Calculations on half-Heusler TiPtGe [F-43m] with DD-RSH-CAM with spin-orbit coupling yield a computed energy band gap of 1.31 eV.
With r2SCAN, we obtain for NdAg₃Te₃ [No. 148] (remark: 4f levels left out) a computed energy band gap of 1.36 eV.
With r2SCAN+rVV10, we obtain for MgB₂O₄ [No. 60] a computed energy band gap of 5.87 eV.
Calculations on CdZn₃Te₄ [No. 215] with HSE06 yield a computed energy band gap of 1.91 eV.
Calculations on BaPbO3 [Imma] with r2SCAN0 yield a computed energy band gap of 1.22 eV.
Calculations on BaZnGeSe4 [Ama2] with HSE06 yield a computed energy band gap of 2.41 eV. As measured, it has a band gap of 2.46 eV (powder).
Calculations on BaTa₂O₆ [No. 225] with HSE06 yield a computed energy band gap of 3.43 eV. Measurements on BaTa2O6 (orthorhombic) find a band gap of 4.1 eV.
With HSE06, we obtain for BaMgO₂ [No. 152] a computed energy band gap of 4.71 eV.
Calculations on SrAu₂GeSe₄ [No. 23] with QSGW yield a computed energy band gap of 2.31 eV.
With r2SCAN+rVV10, we obtain for NbBO₄ [No. 141] a computed energy band gap of 3.14 eV.
Calculations on TiS₂ [No. 164] with DD-RSH-CAM yield a computed energy band gap of 0.76 eV. Experiment gives TiS2 (P-3m1) an optical gap of 0.7 eV (C6, 298 K, Ti1+xS2, x near 0).
Calculations on BaAgIn₄ [No. 63] with PBEsol yield a computed energy band gap of 0.00 eV.
With HSE06, we obtain for ZnHPO4·H2O [P1] a computed energy band gap of 6.39 eV.
Calculations on Sr₂DyTaO₆ [No. 14] with HSE06 (remark: 4f levels left out) yield a computed energy band gap of 5.50 eV.
Calculations on Bi₅Ru₂O₁₂ [No. 12] with r2SCAN yield a computed energy band gap of 0.74 eV.
Calculations on Y₄Al₂O₉ [No. 14] with DD-r2SCANH with spin-orbit coupling yield a computed energy band gap of 7.45 eV.
Calculations on WReCoB2 [Imm2] with r2SCAN yield a computed energy band gap of 0.00 eV.
Calculations on Ga₂AlN₃ [No. 36] with evGW0 yield a computed energy band gap of 4.60 eV. When Ga2AlN3 (alloy, P63mc) is measured, the band gap is 4.09 eV (film, photoluminescence peak).
With HSE06, we obtain for HfSnO4 [P2/c] a computed energy band gap of 5.26 eV.
Calculations on As2S2O9 [P21/c] with HSE06 yield a computed energy band gap of 5.95 eV.
With r2SCAN+rVV10, we obtain for SrAl₂S₄ [No. 66] a computed energy band gap of 4.23 eV.
With r2SCAN+rVV10, we obtain for Rb₃Ag₃Bi₂ [No. 166] a computed energy band gap of 1.29 eV.
With DD-RSH-CAM with spin-orbit coupling, we obtain for BaTiO₃ [No. 38] a computed energy band gap of 4.74 eV. In the lab, BaTiO3 (P4mm) shows a band gap of 3.2 eV (undoped).
With an optimally tuned hybrid, we obtain for Tb2SeS2 [Immm] (remark: 4f levels left out) a computed energy band gap of 3.30 eV.
With HSE06, we obtain for CaCd2S3 [Imm2] a computed energy band gap of 2.95 eV.
Calculations on Sr₂Ti₆O₁₁N₂ [No. 12] with r2SCANh yield a computed energy band gap of 3.28 eV.
Calculations on Ca(OH)₂ [No. 164] with optB86b-vdW yield a computed energy band gap of 4.31 eV.
With HSE06, we obtain for Ag₂HgGeSe₂S₂ [No. 5] a computed energy band gap of 0.90 eV.
With HSE06, we obtain for Zn₂SiO₄ [No. 62] a computed energy band gap of 4.64 eV. Measurements on Zn2SiO4 (willemite, R-3) find a band gap of 5.4 eV.
With HSE06, we obtain for EuTm₂O₄ [No. 62] (remark: 4f levels left out) a computed energy band gap of 2.05 eV.
Calculations on Pb₂ZrTiO₆ [No. 107] with r2SCAN yield a computed energy band gap of 2.62 eV.
Calculations on Mg2HgCdSe4 [I-42m] with HSE06 yield a computed energy band gap of 1.98 eV.